Calculated properties

According to DFT (PBEsol), cubic Lu3PbC (space group Pm-3m) (in the Sc3PbC lattice) has an average nearest-neighbor distance of 2.441 angstrom and an average nearest-neighbor distance at the 2-coordinate Lu site of 2.255 angstrom.
According to DFT (PBEsol), rhombohedral zinc metagermanate (space group R-3c) (remark: without LO-TO splitting) has a highest phonon wavenumber at q = 0 (without LO–TO splitting) of 754 cm^-1.
According to r2SCAN meta-GGA, rhombohedral WVC2 (space group R3m) has an electronic density of states near the Fermi level (within about 0.2 eV) of 0.582 states/eV per atom, a Fermi velocity averaged over the Fermi surface of 4.027 10⁵ m/s, a direction-averaged Drude plasma frequency of 4.963 eV, a ħω_p,ab of 4.956 eV, a c-axis Drude plasma frequency of 4.977 eV and a (ρλ)_avg over directions of 9.016 10⁻¹⁶ Ω m².
At the rSCAN level, zinc-blende ZnS (space group F-43m) shows a directionally averaged hole effective mass (harmonic mean) of 0.398 m_e. As measured, ZnS (F-43m) has a hole mass of 0.59 m_e (zincblende, 300 K).
According to r2SCAN meta-GGA, tetragonal TiMoC (space group I41md) has a c33 of 276.3 GPa, a c44 of 97.11 GPa, a direction-averaged Drude plasma frequency of 2.942 eV, a ħω_p,ab of 3.156 eV, a c-axis Drude plasma frequency of 2.458 eV and a (ρλ)_avg over directions of 14.54 10⁻¹⁶ Ω m².
At the HSEsol level, rhombohedral Al2NP (space group R3m) (under biaxial strain of -1.6% in the (0001) plane) (remark: doubtful: the step to a band edge, which was taken from another method's bands, may not hold here) shows a calculated energy band gap of 0.0 eV.
At the PBE0@PBE level, rhombohedral ZrSiC2 (space group R3m) (under 10 GPa) shows a calculated E_g^dir of 2.420 eV.
At the DFT (PBEsol) level, NbRu2Al (space group P4/mmm) (remark: without LO-TO splitting) shows a highest phonon wavenumber at q = 0 (without LO–TO splitting) of 374 cm^-1.
According to DFT (PBEsol), β-cristobalite SiO2 (space group I-42d) (-3% biaxial strain in the (110) plane) has a calculated energy band gap of 6.0 eV. As measured, unstrained SiO2 (amorphous, fused silica) has a band gap of 9.0 eV (298 K).
According to DFT-LDA, Heusler ZrPd2Al (space group Fm-3m) has an electronic density of states near the Fermi level (within about 0.2 eV) of 0.660 states/eV per atom and a Fermi velocity averaged over the Fermi surface of 4.308 10⁵ m/s.
According to PET-OMAD-S (machine-learned potential), epsilon-titanium(II) hydride (space group I4/mmm) (under 9 GPa) (remark: without LO-TO splitting) has a highest phonon wavenumber at q = 0 (without LO–TO splitting) of 1412 cm^-1.
At the PET-OMat-S (machine-learned potential) level, AgAlO2 (space group P63/mmc) (at 4 GPa) shows an orientation-averaged phonon thermal conductivity at 300 K of 42.42 W/m·K, a κ_L (⊥ c, 300 K) of 45.45 W/m·K, a c-axis lattice thermal conductivity at 300 K of 36.34 W/m·K and an average κ_L at 300 K (isotopically pure) of 43.04 W/m·K.
At the MACE-MPA-0 (machine-learned potential) level, rhombohedral ordered Sc0.5In0.5N (space group R-3m) (under biaxial strain of +2.4% in the (10-10) plane) shows a cell volume per atom of 13 Å³ per atom.
At the DFT (PBE) level, rock-salt lanthanum monosulphide (under biaxial strain of -1.6% in the (001) plane) shows a cell volume per atom of 25 Å³ per atom. Experiment gives unstrained LaS (Fm-3m) a volume of 24.24 Å³/atom (diffraction).
At the DFT-LDA level, VCoSi (space group F-43m) shows a cell volume per atom of 13 Å³ per atom. In experiments on VCoSi (Pnma), the volume is 12.23 Å³/atom (293 K, diffraction).
According to DFT (PBE), ScAl3N4 (space group Pm-3m) has a calculated energy band gap of 2.0 eV.
According to DFT (PBEsol), hcp Y (space group P63/mmc) has a Debye temperature from elastic constants of 249.2 K. In experiments on it, the Debye temperature is 248 K (calorimetric, low-temperature limit).
According to revPBE, rhombohedral caesium hexafluoroantimonate (space group R-3) (in the CsBrF6 lattice) has a CBM effective mass of 0.94 m_e.
According to r2SCAN meta-GGA, trigonal Ti2TaC3 (space group P-3m1) has an electronic density of states near the Fermi level (within about 0.2 eV) of 0.240 states/eV per atom, a direction-averaged Drude plasma frequency of 5.427 eV, a ħω_p,ab of 5.320 eV, a c-axis Drude plasma frequency of 5.636 eV, a (ρλ)_avg over directions of 11.93 10⁻¹⁶ Ω m² and an in-plane ρλ product of 12.45 10⁻¹⁶ Ω m².
At the DFT (PBE) level, Bi2O2Se (space group I4/mmm) shows a calculated E_g^dir of 1.512 eV.
According to DFT (PBEsol), α-calcium metal ([001]–[110] shear strain: +1.5%) has an average nearest-neighbor distance of 3.836 angstrom, a minimum distance from Ca to its nearest neighbors of 3.836 angstrom and a longest Ca bond length in the first coordination shell of 3.877 angstrom.
At the PET-OMAD-S (machine-learned potential) level, PdZn (space group P4/mmm) (on the lattice of NiZn) shows a B_0 of 386 GPa.
According to DFT (PBEsol), NaLi3 (space group Fm-3m) has a ρ_calc of 0.747 g/cm^3, an average nearest-neighbor distance of 3.162 angstrom, an a-axis length of 7.303 angstrom, a Li–neighbour distance averaged over the 8 closest atoms of 3.162 angstrom and a Na–neighbour distance averaged over the 8 closest atoms of 3.162 angstrom.
According to PET-OMAD-S (machine-learned potential), hexagonal ordered Hf0.5Zr0.5N (space group P-6m2) has a cell volume per atom of 12 Å³ per atom.